First-principles data

| Compound | Symmetry | System | Theory | Remark | Result | measured |
|---|---|---|---|---|---|---|
| half-Heusler VCoSn | - | - | PET-OMAD-S (machine-learned potential) | - | B0 159 GPa | - |
| HgMn3STe3 | No. 38 | - | r2SCAN+rVV10 | not the ground state | magnetic moment per atom 1.87 μ_B/atom | - |
| NiGaAs | No. 216 | - | OFR2 | - | V/N 15.1 Å^3/atom | - |
| Ag2Al | Cmcm | - | DFT (PBEsol) | - | electron-phonon resistivity at 300 K 6.3 uOhm cm | Ag2Al (P63/mmc): resistivity 29.7 μΩ cm (298 K) |
| hcp elemental iron | - | - | r2SCAN meta-GGA | without LO-TO splitting | ω_max(Γ) 338 1/cm | - |
| InAlP2 | I-42d | +1.5% biaxial strain in the (001) plane | DFT-LDA | - | min. optical phonon freq. at Γ (imag. as negative) 82.44 1/cm | - |
| A15 Cr3Pt | No. 223 | at 3 GPa | MS-B86bl | - | V/N 12.2 Å^3/atom | Cr3Pt (Pm-3n) at ambient pressure: volume 13.03 Å³/atom (diffraction) |
| ordered Ba0.5Sr0.5AgGa3 | No. 38 | - | SOGGA | - | E_f -0.40 eV/atom | - |
| TiIrCu | No. 107 | on the lattice of TiNiCu | HSE06 hybrid DFT | - | calculated band gap 0.00 eV | - |
| Mg2ZnS3 | No. 193 | - | HSEsol | - | calculated band gap 3.19 eV | - |
| MgCd3SeS3 | Amm2 | - | DFT (PBEsol) | doubtful | static relative permittivity 9.3 | - |
| ordered InP0.25As0.5Sb0.25 | No. 111 | - | DFT (PBEsol) | - | Hill shear modulus 25.20 GPa; aggregate Young's modulus Y (VRH) 65.40 GPa; elastic constant C11 76.47 GPa; elastic constant C12 42.65 GPa; elastic constant C13 42.77 GPa; elastic constant C33 76.08 GPa | - |
| CsRbTeF6 | P3 | - | DFT (PBEsol) | - | E_f -2.50 eV/atom | - |
| Cd3TeS2 | No. 5 | - | PET-OMat-S (machine-learned potential) | doubtful: the cell and its end members may not have kept one structure | mixing energy relative to CdTe and CdS in the P3121 structure 31.09 meV per atom | - |
| Li7TaO6 | No. 146 | +1.2% biaxial strain in the (0001) plane | r2SCAN+rVV10+SOC | - | V/N 9.2 Å^3/atom | - |
| ZnSnAsSb | No. 24 | - | vdW-DF-cx | - | calculated band gap 0.00 eV | - |
| Cs4H2ClBr | No. 10 | at 6 GPa | PET-OMAD-S (machine-learned potential) | - | min. optical phonon freq. at Γ (imag. as negative) -27.76 1/cm | - |
| chalcopyrite In0.5Ga0.5P | No. 122 | - | DFT-LDA | - | V/N 22.2 Å^3/atom | - |
| ordered MgSn0.5Ge0.5N2 | No. 31 | - | HSE06 hybrid DFT | - | min. optical phonon freq. at Γ (imag. as negative) 109.5 1/cm | - |
| Y2NiMg | No. 123 | - | HISS | - | calculated band gap 0.00 eV | - |
| GaB4N3P2 | No. 44 | - | MS0 | - | V/N 9.3 Å^3/atom | - |
| ZrNbN2 | No. 51 | on the lattice of TaNbN2 | HSE06 hybrid DFT | - | calculated band gap 0.00 eV | - |
| Nb2AuC | No. 166 | - | MACE-MPA-0 (machine-learned potential) | - | min. optical phonon freq. at Γ (imag. as negative) 68.78 1/cm | - |
| B2 ZnY | No. 221 | - | PET-OMAD-S (machine-learned potential) | without LO-TO splitting | ω_max(Γ) 148 1/cm | - |